DFT results

LiVTcO4 (Cm, no. 8) by r2SCAN+U => cell volume per atom 10.5 Å3/atom
Hf5CuSb2 (I4/mcm) by r²SCAN => cell volume per atom 20.4 Å3/atom
Zr4FeNi (I422, no. 97) by r²SCAN => largest atom-resolved magnetic moment 1.68 μB, spontaneous magnetization 0.00 T, magnitude of the spin polarization at the Fermi level 0.0 %, energy of the lowest non-ferromagnetic order relative to the ferromagnetic state -19 meV per magnetic atom
Bi2O3 (P21/m) by r2SCAN+rVV10 => bulk modulus B 54 GPa; vs experiment: Bi2O3 (alpha, monoclinic, P21/c): bulk modulus 85.4 GPa (powder, 300 K, high-pressure synchrotron XRD)
ZrIrSi (Pnma, no. 62), compare: elements by GGA-PBE => electronic band gap at the PBE level 0.00 eV; vs experiment: band gap 0 eV (a metal, no gap)
Rb3MgPd2F9 (P4/mmm) by r²SCAN => total magnetic moment per atom 0.00 μ_B/atom
CsCl2 (R-3m) by GGA-PBE => total magnetic moment per atom 0.00 μ_B/atom
NaCo3O6 (Cmcm, no. 63) by r2SCAN+U => ρ_calc 4.31 g/cm³, decomposition energy ΔEd (compound minus competing phases) 40 meV per atom
Li3ScBr4Cl2 (C2, no. 5) by HSE => theoretical band gap 4.59 eV
KAuSb (Cmcm, no. 63) by GGA-PBEsol => ρ_calc 6.33 g/cm³, density of states at the Fermi level 0.03 per eV per atom
Ni3O4 (C2/m, no. 12) by r2SCAN+U => ρ_calc 5.83 g/cm³, density of states at the Fermi level 0.117 per eV per atom
HgPt2I6 (Pc) by r2SCAN+rVV10 => ρ_calc 6.89 g/cm³, cohesive energy 2.59 eV atom⁻¹
K2OsO4 (Amm2) by r²SCAN => cell volume per atom 16.0 Å3/atom
TlTbF6 (Amm2, no. 38) by r2SCAN+rVV10 => cell volume per atom 11.8 Å3/atom
delafossite CuTaN2 (R-3m, no. 166) by HSE => theoretical minimum direct band gap 1.75 eV
NiFeVO5 (C2/c, no. 15) by r²SCAN => energy of the lowest non-ferromagnetic order relative to the ferromagnetic state -122 meV per magnetic atom
Ti2W3Ru3 (P4/mmm, no. 123) by r²SCAN => ρ_calc 13.20 g/cm³, decomposition energy ΔEd (compound minus competing phases) 109 meV per atom, cohesive energy 6.84 eV atom⁻¹, density of states at the Fermi level 0.64 per eV per atom
LiMnFeO3 (C222_1, no. 20) by r²SCAN => theoretical minimum direct band gap 1.39 eV
CsCuCdTe2 (I-4m2, no. 119) by HSE => theoretical band gap 2.05 eV
Hf2N2S (P-3m1) by r2SCAN, on the structure from HSE06, of the electrons alone, at long wavelengths => n_r2SCAN 2.814, birefringence Δn (r2SCAN) 0.024
InIr2NbS6 (R3, no. 146) by HSE => theoretical minimum direct band gap 1.17 eV
Ti4Ga (I4/m) by GGA-PBE => total magnetic moment per atom 0.00 μ_B/atom
Ti4Rh (I4/mmm, no. 139) by GGA-PBE => total magnetic moment per atom 0.00 μ_B/atom
NaV2F5 (I4mm) by r2SCAN+U => total magnetic moment per atom 0.00 μ_B/atom
NaPdCrF6 (R3, no. 146) by r2SCAN+U => ρ_calc 4.02 g/cm³, decomposition energy ΔEd (compound minus competing phases) 42 meV per atom
BaBeSi (P63/mmc), compare: mixture by PBE against the same mixture => PBE energy relative to the mixture of competing phases 134 meV per atom
W2N3 (I4/mmm, no. 139) by GGA-PBE => enthalpy of formation -0.24 eV atom⁻¹
CuCrSnSe4 (Imma, no. 74) by r²SCAN => total magnetic moment per atom 0.00 μ_B/atom
Sr3CrIr2O9 (P4/mmm) by r²SCAN => cell volume per atom 12.0 Å3/atom
CrNi3 (I4/mmm) by r²SCAN => bulk modulus B 201 GPa
Fe2SbTe3 (Pm, no. 6) by r²SCAN => total magnetic moment per atom 0.00 μ_B/atom
Be5Ga4B6S20 (I-4) by HSEsol => total magnetic moment per atom 0.00 μ_B/atom